Computed values

With HSE06, we obtain for Ga<sub>3</sub>AlP<sub>2</sub>N<sub>2</sub> [Amm2, no. 38] a computed band gap of 0.4 eV.
With r2SCAN, we obtain for Y3SbTe2 [P-3m1] a computed band gap of 0.0 eV.
With HSE06, we obtain for Al2Cu [Pmmm] a computed band gap of 0.0 eV. Experiment gives Al2Cu (Al2Cu type, I4/mcm) a band gap of 0 eV (a metal, no gap).
Calculations on CaCd<sub>2</sub>ZnTe<sub>4</sub> [R3m, no. 160] with HISS+SOC yield a computed band gap of 1.7 eV.
With HSE06, we obtain for NbMoW<sub>10</sub> [P-1, no. 2] a computed band gap of 0.0 eV.
Calculations on Cd<sub>3</sub>Zn<sub>2</sub>S<sub>5</sub> [I-4m2, no. 119] with PBEsol yield a computed band gap of 1.3 eV.
Calculations on HgCd<sub>3</sub>S<sub>4</sub> [R3m, no. 160] with r2SCANh yield a computed band gap of 1.4 eV.
Calculations on Na2Bi2O2SSe [P4mm] with r2SCAN+D4 yield a computed band gap of 1.3 eV.
With evGW0@r2SCAN, we obtain for CuSbS4 [C2/c] a computed band gap of 2.0 eV.
With HSE06, we obtain for In<sub>3</sub>NAsSb [P3m1, no. 156] (+1% uniaxial strain parallel to [1-100]) a computed band gap of 0.0 eV.
Calculations on zinc-blende BeS [F-43m] (+2% uniaxial strain along [110], other dimensions held) with LDA yield a computed band gap of 2.8 eV. In the lab, unstrained BeS (F-43m) shows a band gap of 5.5 eV.
Calculations on RbCsS [F-43m, no. 216] with DD-RSH-CAM yield a computed band gap of 4.1 eV.
With MS-PBEl, we obtain for ZrNiCuAl [F-43m, no. 216] a computed band gap of 0.0 eV.
Calculations on ScPt<sub>5</sub>Al<sub>2</sub> [I4/mmm, no. 139] (at the lattice parameters of YPt<sub>5</sub>Al<sub>2</sub>) with HSE06 yield a computed band gap of 0.0 eV.
With HSEsol, we obtain for InGa<sub>4</sub>N<sub>5</sub> [Imm2, no. 44] a computed band gap of 2.1 eV. Measurements on InGa4N5 (alloy, P63mc) find a band gap of 2.66 eV (film, 45 nm, band-edge photoluminescence peak).
With PBEsol, we obtain for PdCo<sub>8</sub> [I4/mmm, no. 139] (+2% isotropic strain within the (001) plane) a computed band gap of 0.0 eV.